First-principles data

With hybrid DFT (HSE06), we obtain for Pd₃Se₂ [R32, No. 155] (P = 5 GPa) a calculated electronic band gap of 0.00 eV.

With GW (G₀W₀@r2SCAN), we obtain for Ba3Mg2Cu2As4 [P-3m1] a calculated electronic band gap of 0.53 eV.

Calculations on Ti₂ScN₃ [P3̄m1, No. 164] (at the lattice parameters of ScHf₂N₃) with DFT (r2SCAN) yield a calculated electronic band gap of 0.00 eV.

With HISS, we obtain for PtSn₂Se₆ [P3̄m1, No. 164] a calculated electronic band gap of 0.64 eV.

With r2SCAN+rVV10, we obtain for NbSc₂B₆ [P6/mmm, No. 191] a calculated electronic band gap of 0.00 eV.

With hybrid DFT (HSE06), we obtain for Zn₂Ag₂La [Fmmm, No. 69] a calculated electronic band gap of 0.00 eV.

Calculations on ordered In₀.₂₅Ga₀.₇₅Sb [P4̄m2, No. 115] with hybrid DFT (HSE06) yield a calculated electronic band gap of 0.53 eV. Experimentally, In0.25Ga0.75Sb (alloy, F-43m) has a band gap of 0.5 eV (polycrystal, 300 K, electrical and optical).

With BEEF-vdW, we obtain for Pt₃Ba [R3̄m, No. 166] (uniaxial strain ε = -3% along [112̄0]) a calculated electronic band gap of 0.00 eV.

With DFT (LDA), we obtain for Lu₂Ba₃O₇ [I4/mmm, No. 139] ((110) biaxial strain, ε = +2%) a calculated electronic band gap of 0.00 eV.

Calculations on BSi₂P [I4̄2d, No. 122] (P = 8 GPa) with M06-SX yield a calculated electronic band gap of 0.78 eV.

With hybrid DFT (HSE06), we obtain for ordered CdSnP₁.₅Sb₀.₅ [C2, No. 5] ((010) biaxial strain, ε = +1.5%) a calculated electronic band gap of 0.68 eV.

Calculations on AgCuZr₄ [P4/mmm, No. 123] with rMS-RPBEl yield a calculated electronic band gap of 0.00 eV.

With N12-SX, we obtain for lead hafnium oxide [R3m, No. 160] ((0001) biaxial strain, ε = -0.75%) a calculated electronic band gap of 4.33 eV. Experiment gives unstrained PbHfO3 (perovskite, Pbam) a band gap of 3.4 eV (optical measurement).

Calculations on SnMo₃S₇Te [P3m1, No. 156] (uniaxial strain ε = +1% along [11̄00]) with HSE06+D3(BJ) yield a calculated electronic band gap of 0.00 eV.

Calculations on ordered BaYAgSe₀.₅S₂.₅ [Cm, No. 8] (at the lattice parameters of Ba₂La₂Ag₂SeS₅) with DD-RSH-CAM yield a calculated electronic band gap of 2.69 eV.

Calculations on Cs2AuI [Cmcm] with MVS yield a calculated electronic band gap of 0.92 eV.

Calculations on Fe₄MnSc [F4̄3m, No. 216] with HSE12s yield a calculated electronic band gap of 0.00 eV.

With HISS, we obtain for SnPtS2SeTe [Cm] a calculated electronic band gap of 0.85 eV.

With N12, we obtain for AlIn₂P₂As [P3m1, No. 156] ((0001) biaxial strain, ε = +1%) a calculated electronic band gap of 1.18 eV.

Calculations on TiMoGe [P4/nmm] with hybrid DFT (HSE06) yield a calculated electronic band gap of 0.00 eV.

Calculations on PbBr₃ [C2/m, No. 12] ([100], [010] shear strain component = +2.25%) with DSH+SOC yield a calculated electronic band gap of 3.22 eV.

Calculations on ordered Cs₂CaTe₁.₅S₀.₅ [Cm, No. 8] with DFT (r2SCAN) yield a calculated electronic band gap of 2.74 eV.

Calculations on ordered Sn₀.₁₂₅Si₀.₈₇₅ [R3m, No. 160] with GFN1-xTB (tight binding) yield a calculated electronic band gap of 0.15 eV.

With HSEsol, we obtain for Zn₄PdNi₃As₄ [P4̄3m, No. 215] a calculated electronic band gap of 0.00 eV.

Calculations on PdHfSrAs₂ [I4̄m2, No. 119] (at the lattice parameters of SrHfNiAs₂) with DFT (PBEsol) yield a calculated electronic band gap of 0.00 eV.

Calculations on InBN₂ [P4̄m2, No. 115] ((110) biaxial strain, ε = +1.5%) with TPSSh yield a calculated electronic band gap of 1.28 eV.

Calculations on NiY₂Mg [Cmmm, No. 65] with DFT (PBEsol) yield a calculated electronic band gap of 0.00 eV.

With AM05, we obtain for Ca2SnO4 [Pbam] a calculated electronic band gap of 2.92 eV. As measured, it has a band gap of 5.05 eV.

Calculations on ordered Ba₀.₅Sr₀.₅AuP [Imm2, No. 44] with hybrid DFT (HSE06) yield a calculated electronic band gap of 0.00 eV.

With hybrid DFT (HSE06), we obtain for Ag₂PdZr [I4/mmm, No. 139] a calculated electronic band gap of 0.00 eV.

Calculations on TaO [R-3m] (at 16 GPa) with vdW-DF3-opt1 yield a calculated electronic band gap of 0.00 eV.

With DFT (PBEsol), we obtain for GaB₂As₃ [I4̄m2, No. 119] a calculated electronic band gap of 0.38 eV.